Calculated properties

PBEsol gives a slab model of the (111) surface of Fe (thickness t ≈ 8 Å) (remark: doubtful) a computed band gap of 0.00 eV.
vdW-DF-C09 gives a 2D form of Pt2HfSSe5 (Cm, monoclinic) (2 layers thick) (remark: doubtful: the cells may differ in a second way, such as a distortion that only some of them made, so their differences needn't come from the stated change) a computed band gap of 0.54 eV.
revTPSS gives MgKAs (P63mc, hexagonal) a computed band gap of 0.51 eV.
HSE06@PBE predicts that a 2D form of MoWO6 (Pm, monoclinic) (2 layers thick) has a computed band gap of 2.23 eV.
HSE06 gives Pb2SSe (R-3m, rhombohedral) a computed band gap of 0.72 eV. Experimentally, PbS0.5Se0.5 (alloy, Fm-3m) has a band gap of 0.33 eV (300 K).
HSE06 gives the (100) surface of OsSbSe (P21/c) (11.7 Å film) a computed band gap of 0.53 eV.
GLLB-SC predicts that a 2D form of InBr (Cmcm, orthorhombic) (1 layer thick) has a computed band gap of 4.24 eV. When InBr (Cmcm) is measured, the band gap is 2.13 eV (an indirect exciton gap, at 2 K, by wavelength-modulated absorption, on a single crystal).
PBEsol predicts that PdPtGe2 (010) (Pmc21, orthorhombic) (d_slab = 6.1 Å) has a computed band gap of 0.00 eV.
vdW-DF-cx predicts that SrSi2 (11-20) (P-3m1, trigonal) (d_slab = 5.9 Å) has a computed band gap of 0.00 eV. Experimentally, bulk SrSi2 (P4132) has a band gap of 0.04 eV (infrared optical conductivity).
non-SCC DFTB+LJ (tight binding) predicts that the (110) surface of cubic diamond (C) (slab thickness 6.3 Å, H-passivated) has a computed band gap of 8.61 eV. As measured, bulk C (diamond, Fd-3m) has a band gap of 5.47 eV (300 K).
PBE gives the (010) surface of LuRuB4 (Pbam) (11.4 Å film) a computed band gap of 0.00 eV.
HSEsol predicts that Zn5S3Se2 (100) (C2, monoclinic) (d_slab = 17.3 Å) has a computed band gap of 2.27 eV.
PBEsol gives Ta8C5 (R-3m, rhombohedral) a computed band gap of 0.00 eV.
r2SCAN predicts that AlGa2As3 (11-20) (P3m1, trigonal) (d_slab = 4.0 Å) has a computed band gap of 2.02 eV.
PBE0@PBE predicts that a 2D form of Bi3SbTe6 (Cm, monoclinic) (2 layers thick) has a computed band gap of 1.48 eV.
HSE06@PBE gives ZnSiN2 (R3m) a computed band gap of 2.35 eV.
PBE0@PBE gives a slab model of the (110) surface of InSb (~11 Å thick, outermost Sb replaced by As) a computed band gap of 1.59 eV.
PBEsol gives ZnNi2Fe (Pmmm, orthorhombic) a computed band gap of 0.00 eV.
LDA gives a (001) film of NiH (about 9 Å thick, with V for the outermost Ni) a computed band gap of 0.00 eV.
HSEsol predicts that the (10-10) surface of 4H-SiC (P63mc) (5.4 Å film, hydrogen-capped) has a computed band gap of 4.11 eV. In the lab, bulk SiC (4H polytype, P63mc) shows a band gap of 3.26 eV.
HSE06 gives pyrochlore Hf2La2O7 a computed band gap of 6.04 eV. In experiments on Hf2La2O7 (Fd-3m), the band gap is 5.6 eV (film, photoconductivity).
HSE06@PBE gives a 2D form of rhombohedral GeSe (R3m, rhombohedral) (2 layers thick) a computed band gap of 1.54 eV. In experiments on GeSe (Pnma), the band gap is 1.26 eV (nanostructure, 4 layers, diffuse reflectance).
HSE06 gives a 2D form of hexagonal GeSb2Te4 (1 layer thick) a computed band gap of 1.03 eV.
HSE06@PBE gives CsCl-type CsBr (110) (d_slab = 12.0 Å) a computed band gap of 5.06 eV. As measured, bulk CsBr (Pm-3m) has a band gap of 7.3 eV.